As measured, LiIn (Fd-3m) has a C44 of 26.66 GPa (single crystal, 293 K, ultrasonic).
Task: estimate the B3LYP result for LiIn (Fd-3m).
Answer: elastic constant C33 34.9 GPa, elastic constant C44 24.6 GPa and elastic constant C66 24.6 GPa

In experiments on CoSi (P213), the C44 is 115.9 GPa (single crystal, 300 K).
Q: What does r2SCAN+D4 give for B20 CoSi (P2₁3, cubic)?
A: The elastic constant C33 is 432 GPa, the elastic constant C44 is 138 GPa and the elastic constant C66 is 138 GPa.

Experimentally, EuTe (Fm-3m) has a C44 of 16.3 GPa (77.6 K).
Task: estimate the BEEF-vdW result for rock-salt EuTe.
Answer: elastic constant C33 76.6 GPa, elastic constant C44 15.3 GPa and elastic constant C66 15.3 GPa

Q: What does rVV10 give for CaZn₂ (Imma, orthorhombic)?
A: The elastic constant C33 is 69.3 GPa, the elastic constant C44 is 21.2 GPa and the elastic constant C66 is 15.2 GPa.